Computed values

vdW-DF2 predicts that η-AuSn4 in Ccce has a unit-cell parameter a of 6.880 Å, a lattice parameter b of 12.791 Å and a cell length c of 6.912 Å. When AuSn4 (Ccce) is measured, a = 6.547, b = 11.757, c = 6.496 Å (X-ray diffraction, on the paper's own axes).

B3LYP predicts that rock-salt PdH has a unit-cell parameter a of 4.167 Å. Experiment gives it a = 4.1 Å (NaCl type, approximate value).

PBEsol gives WK2O4 in C2/m, monoclinic a unit-cell parameter a of 12.325 Å, a lattice parameter b of 6.098 Å, a cell length c of 7.520 Å and an angle between the a and c axes of 115.97 deg. In experiments on it, a = 12.39, b = 6.105, c = 7.56 Å (crystal structure determination, on the paper's own axes).

LDA gives Mn2SrAs2 in P-3m1, trigonal a unit-cell parameter a of 3.997 Å and a cell length c of 7.107 Å. Measurements on Mn2SrAs2 (P-3m1) find a = 4.29, c = 7.24 Å (trigonal, corrugated honeycomb Mn layers, single crystal, 5 K, single-crystal neutron diffraction).

optB88-vdW predicts that Tl6SeI4 in P4/mnc has a unit-cell parameter a of 9.266 Å and a cell length c of 9.776 Å. As measured, it has a = 9.178, c = 9.675 Å (diffraction).

r²SCAN+rVV10 predicts that alpha-Zr has a unit-cell parameter a of 3.234 Å and a cell length c of 5.137 Å. Experiment gives it a = 3.23, c = 5.133 Å (hcp, 298 K).

AM05 gives VInO4 in Cmcm, orthorhombic a unit-cell parameter a of 5.738 Å, a lattice parameter b of 8.611 Å and a cell length c of 6.665 Å. Measurements on it find a = 5.733, b = 8.501, c = 6.559 Å (powder XRD, on the paper's own axes).

HSE06 gives TlTaS3 in Pnma a unit-cell parameter a of 9.435 Å, a lattice parameter b of 3.510 Å and a cell length c of 14.582 Å. Experimentally, TlTaS3 (Pnma) has a = 9.228, b = 3.503, c = 14.209 Å (diffraction, on the paper's own axes).

RPBE predicts that A15 IrNb3 has a unit-cell parameter a of 5.189 Å. When IrNb3 (Pm-3n) is measured, a = 5.139 Å (A15).

HSE06 gives Fe3P in I-4, tetragonal a unit-cell parameter a of 9.206 Å and a cell length c of 4.767 Å. As measured, it has a = 9.11, c = 4.463 Å (tetragonal schreibersite-type, single crystal, 300 K, X-ray diffraction).

PBE+U predicts that TiNiSb in F-43m has a unit-cell parameter a of 5.955 Å. Experiment gives TiNiSb (F-43m) a = 5.872 Å (diffraction).

vdW-DF2 gives NbS2Cl2 in C2/m, monoclinic a unit-cell parameter a of 6.468 Å, a lattice parameter b of 11.459 Å, a cell length c of 6.902 Å and an angle between the a and c axes of 111.55 deg. In the lab, NbS2Cl2 (C2/m) shows a = 6.278, b = 11.091, c = 6.693 Å (crystal structure determination, on the paper's own axes).

r²SCAN predicts that gray Se has a unit-cell parameter a of 4.507 Å and a cell length c of 4.991 Å. Experiment gives it a = 4.366, c = 4.959 Å (hexagonal, 298 K).

optB86b-vdW gives Fe2Se3O9 in P6_3/m, hexagonal a unit-cell parameter a of 7.850 Å and a cell length c of 7.373 Å. In the lab, Fe2Se3O9 (P63/m) shows a = 7.872, c = 7.326 Å (single crystal, single-crystal X-ray diffraction).

LDA predicts that WB4 in P6_3/mmc, hexagonal has a unit-cell parameter a of 2.916 Å and a cell length c of 10.885 Å.

vdW-DF2 gives IrSe2 in Pnma, orthorhombic a unit-cell parameter a of 22.068 Å, a lattice parameter b of 3.901 Å and a cell length c of 6.238 Å. As measured, it has a = 20.94, b = 3.74, c = 5.93 Å (diffraction, on the paper's own axes).